Crystal; Symmetry; Case; measured; Functional; Remark; Highest optical phonon frequency at Γ [cm⁻¹]
Li2Sr2Mg2O5; P-3m1; -; -; rigid-ion Morse (force field); without LO-TO splitting; 730
zinc-blende GaAs; F-43m; +2% uniaxial strain along [110]; unstrained GaAs (F-43m): highest zone-centre phonon 267.5 cm⁻¹ (zone-centre TO phonon); DFT-PBE; without LO-TO splitting; 255
Bi1 Se1 Th1; P4/nmm; on the lattice of ThSbSe; -; SevenNet-l3i5 (machine-learned potential); without LO-TO splitting; 162
Be1 S4 Zn3; P3m1; -; -; DFT-PBEsol; without LO-TO splitting; 581
HfTaNb5N7; Cm; -; -; MACE-MPA-0 (machine-learned potential); without LO-TO splitting; 587
Al1 O3 Sc1; R3c; -; -; MACE-MPA-0 (machine-learned potential); without LO-TO splitting; 694
Ga6 N1 P5; C222; -; -; GFN1-xTB (tight binding); without LO-TO splitting; 360
CdAs2O6; P-31m; -1.5% biaxial strain in the (0001) plane; -; DFT-PBEsol; without LO-TO splitting; 735
S1 Se3 Te2 Zn6; P3m1; -; -; DFT-PBE; without LO-TO splitting; 300
rock-salt HfN; Fm-3m; -; -; DFT-PBE; without LO-TO splitting; 490
Ag3 Li1 O6 Rh2; C2/m; -; -; MACE-MPA-0 (machine-learned potential); without LO-TO splitting; 525
Mo1 Se1 Te1; P6̄m2; +4.5% shear strain between [11-20] and [0001]; -; optB88-vdW; without LO-TO splitting; 317